Calculated properties

| Crystal | Space group | Theory | Remark | Result | expt. |
|---|---|---|---|---|---|
| TiSi2-type RuAl2 | - | HSE06 | - | calculated least direct gap 1.71 eV; calculated band gap with spin-orbit coupling 0.58 eV | band gap = 0.3 eV (polycrystal, 95% dense, Arrhenius fit of resistivity above 500 K) |
| B5C2N5 | Cm | HSE06 | - | calculated least direct gap 2.65 eV | - |
| Mg3GeTa6O20 | Cmm2 | HSE06 | - | calculated least direct gap 4.38 eV; density 7.69 g/cm³; energy above competing phases 26 meV/atom | - |
| NaAgAu2Ti2O6 | Cmcm | HSE06 | - | calculated least direct gap 2.06 eV; calculated band gap with spin-orbit coupling 1.77 eV | - |
| Pb2GeO4 | P4_2/mbc | HSE06 | - | calculated least direct gap 2.97 eV | - |
| Ra2InSb2F | P4_2/mcm | HSE06 | - | calculated least direct gap 1.58 eV; calculated band gap with spin-orbit coupling 1.20 eV | - |
| BeZnAsI | P2_1/m | HSE06 | - | calculated least direct gap 2.31 eV; calculated band gap with spin-orbit coupling 2.08 eV | - |
| Gd2CrMo2O12 | Pba2 | HSE06 | - | calculated least direct gap 4.06 eV | - |
| W4Mo3Se24S14 | P3 | HSE06+D3 | - | calculated least direct gap 1.76 eV; calculated band gap with spin-orbit coupling 1.68 eV; density 4.86 g/cm³; energy above competing phases 87 meV/atom | - |
| Cs3NaCu2Te2S | Cmcm | r2SCANh | - | calculated least direct gap 2.48 eV; density 3.60 g/cm³; energy above competing phases 126 meV/atom | - |
| Mg3Al2Si3O12 | Ia-3d | HSE06 | - | calculated least direct gap 7.11 eV | band gap = 8.7 eV (pyrope, 300 K, normal-incidence specular reflectance) |
| N2H8ThW6S20Br8Cl6 | P-1 | HSE06+D3 | - | calculated least direct gap 3.08 eV; calculated band gap with spin-orbit coupling 2.96 eV; density 4.43 g/cm³; energy above competing phases 94 meV/atom | - |
| TiSi2P4 | R3m | HSE06 | - | calculated least direct gap 1.22 eV | - |
| Bi3AsSe3 | P21/m | HSE06 | - | calculated least direct gap 0.71 eV | - |
| Ca3Al2P4 | C2/c | HSE06 | - | calculated least direct gap 1.93 eV | - |
| Ca3GeO4(O2) | Cmc2_1 | HSE06 | - | calculated least direct gap 4.40 eV; calculated band gap with spin-orbit coupling 4.39 eV | - |
| Li2Mo3S4 | P-1 | HSE06 | - | calculated least direct gap 2.17 eV; calculated band gap with spin-orbit coupling 2.10 eV | - |
| SrSnSe2 | Fd-3m | HSE06 | - | calculated least direct gap 2.04 eV; calculated band gap with spin-orbit coupling 1.99 eV | - |
| Ag2CdGeSe4 | P-42m | HSE06 | - | calculated least direct gap 0.89 eV | - |
| chalcopyrite ZnSiAs2 | I-42d | HSE06+D3 | - | calculated least direct gap 1.70 eV; density 4.86 g/cm³ | smallest direct gap = 2.13 eV (chalcopyrite, 300 K, A transition, pseudodirect material), density = 4.69 g/cm³ (chalcopyrite, pycnometric) |
| antiferroelectric PbZrO3 | - | HSE06 | - | calculated least direct gap 3.86 eV; calculated band gap with spin-orbit coupling 3.57 eV | - |
| AcSCl | Pnma | HSE06 | - | calculated least direct gap 4.27 eV; calculated band gap with spin-orbit coupling 4.09 eV | - |
| Sb2As2OSe2S3 | P-1 | r2SCAN+D4 | - | calculated least direct gap 2.11 eV | - |
| cubic GeTe | Fm-3m | HSE06 | - | calculated least direct gap 0.42 eV | - |
| Ba16TiOsW6O40 | P1 | HSE06 | - | calculated least direct gap 2.04 eV; calculated band gap with spin-orbit coupling 1.89 eV; density 7.02 g/cm³; energy above competing phases 10 meV/atom | - |
| KMnW2O8 | P-1 | r2SCAN+U | - | calculated least direct gap 1.55 eV | - |
| ZnMoO4 | C2/m | HSE06 | - | calculated least direct gap 5.03 eV | ZnMoO4 (P2/c): band gap = 3.17 eV (powder, diffuse reflectance) |
| CsDySeS | P6_3mc | HSE06 | 4f levels left out | calculated least direct gap 3.46 eV; calculated band gap with spin-orbit coupling 2.61 eV | - |
| Li6InN3 | Pnma | HSE06 | - | calculated least direct gap 2.61 eV | - |
| AgTaF6 | P4_2/mcm | HSE06 | - | calculated least direct gap 5.56 eV; calculated band gap with spin-orbit coupling 5.40 eV | - |
| K4Te2S | P4_2/mcm | HSE06 | - | calculated least direct gap 1.99 eV | - |
| Na5Sr5Sm6SbS15 | I-4m2 | HSE06 | 4f levels left out | calculated least direct gap 2.11 eV; calculated band gap with spin-orbit coupling 2.02 eV | - |